compound; space group; case; method; result; experimental value
Ag3O; R-3; -; DFT (r2SCAN); calculated band gap 0.0 eV; -
LuCuO3; P63cm; (11-20) surface; r²SCAN+U; ionisation energy 5.9 eV; -
Li3ScNi2; P3m1; -; DFT (r2SCAN); magnetic moment per atom 0.0 μB per atom; -
ZrTcO4; I4_1md; -; hybrid DFT (HSE06); calculated smallest direct gap 2.31 eV; -
LaTaON2; Pna2_1; (112) surface plane; DFT (r2SCAN); γ_surf 1.7 J m-2; -
WMoO3; R-3; -; r²SCAN+U; formation energy per atom -1.7 eV atom⁻¹; -
calcite-type GaBO3; R-3c; -; DFT (r2SCAN); atomic volume 9 Å³ per atom; volume 8.53 Å³/atom (100 K, diffraction)
ZrAuTl; F-43m; -; DFT (r2SCAN); "ρ 11.83 g/cm^3; E_compound − E_competing phases 42 meV/atom; cohesive energy per atom 4.09 eV atom⁻¹"; -